First-principles data

| Crystal | Space group | Case | experimental value | Functional | Calculated least direct gap [eV] |
|---|---|---|---|---|---|
| wurtzite MgTe | No. 186 | geometry: r2SCAN-rVV10 | band gap = 3.49 eV (β, wurtzite, direct) | DD-r2SCANH with spin-orbit coupling | 3.91 |
| tetragonal SnF₄ | No. 139 | - | - | HSE06+D3 | 5.99 |
| orthorhombic TlTaS₃ | No. 62 | - | band gap = 0.78 eV (chain structure of edge-sharing double octahedra, powder, optical measurement) | HSE06, corrected for spin-orbit coupling | 1.24 |
| triclinic CsCuS₆ | No. 2 | - | band gap = 2.2 eV | DFT (PBEsol) | 1.04 |
| zero-dimensional perovskite Cs₄PbBr₆ | No. 167 | - | optical gap = 3.6 eV (powder, 295 K, diffuse reflectance) | HSEsol | 4.65 |
| 7M-Ca₂Ta₂O₇ | - | - | - | PBE+D3 | 3.51 |
| SrCu2O2 | I41/amd | on the r2SCAN structure | band gap = 3.3 eV (298 K) | hybrid DFT (HSE06) | 3.19 |
| cubic TiBr₄ | No. 205 | - | - | HSE06+D3 | 3.89 |